BaAl2TiO6 (space group No. 11) / HSE03 / calculated bandgap: 2.84 eV
SnPbSeTe (space group No. 160), uniaxial [0001] strain of -1.2% / revTPSS / calculated bandgap: 0.16 eV
Mo2SbS2 (space group No. 11), under biaxial strain of -3% in the (001) plane / r2SCAN / calculated bandgap: 0.00 eV
rhombohedral perovskite LaAlO3 / GW (G0W0@PBE) / calculated bandgap: 5.83 eV; vs experiment: band gap = 5.6 eV (single crystal, optical measurement)